First-principles data

Crystal & Space group & Case & Method & Calculated electronic band gap [eV] & experiment \\
\hline
Hf4ZnAlO2 & P-6m2 & - & SCAN+rVV10 & 0.00 & - \\
CsPH2 & Imm2 & - & HSE06 hybrid DFT & 2.88 & - \\
ZnRhF6 & R-3 & +2.4% isotropic strain within the (0001) plane & OFR2 & 0.00 & - \\
w-boron nitride & P6_3mc & biaxially strained by +1% in the (11-20) plane, cell otherwise fixed & non-SCC DFTB (tight binding) & 8.54 & unstrained BN (hexagonal (α-BN), P63/mmc): band gap 6.0 eV (approximate) \\
K2MoOF5 & I4mm & - & WC & 1.05 & - \\
Rb2PtH4 & I4/mmm & - & DFT-LDA & 2.37 & - \\
SrPdAs & I4_1md & - & HSE06 hybrid DFT & 0.00 & - \\
Cd2Hg2ZnTe5 & R3m & - & GW (G0W0@r2SCAN) & 0.69 & - \\
Ba4SnSiO8 & Pm & - & HSE06 hybrid DFT & 4.84 & - \\
YScTe & P4/nmm & - & r2SCAN+rVV10 & 0.00 & - \\
ScHf3N4 & Pm-3m & - & DFT-LDA & 0.00 & - \\
SrNiZnGe2 & I4mm & - & BEEF-vdW & 0.00 & - \\
cesium tellurate & I-42m & lattice fixed to that of Rb2TeO4 & DFT (PBEsol) & 3.07 & - \\
HfPt2Si2 & I4/mmm & - & r2SCAN meta-GGA & 0.00 & - \\
Zr2GaBi3 & P-4m2 & - & HSE06 hybrid DFT & 0.00 & - \\
Cd3In2GaP3Se3 & Cm & biaxially strained by +1.6% in the (010) plane, cell otherwise fixed & HSE06 hybrid DFT & 1.20 & - \\
KZnSb & P4/nmm & - & HSE06 hybrid DFT & 0.00 & - \\
tungsten diarsenide & P6_3/mmc & - & AM05 & 0.00 & - \\
ZnN6 & P21/c & +1.5% biaxial strain in the (100) plane, other dimensions held & HLE16 & 3.97 & - \\
PbB2Se4 & I422 & - & HSE06 hybrid DFT & 2.50 & - \\
In2SiSTe2 & Fmm2 & - & DFT-LDA & 0.00 & - \\
kesterite copper zinc germanium sulfide & I-4 & biaxially strained by +3% in the (100) plane, cell otherwise fixed & HSE06 hybrid DFT & 1.79 & unstrained Cu2ZnGeS4 (I-4): band gap 2.11 eV (10 K, optical transmission) \\
VMo2CrO6 & R3 & pressurized to 2 GPa & HSE12s & 0.00 & - \\
CaAlSbO & P63mc & - & N12-SX & 1.95 & - \\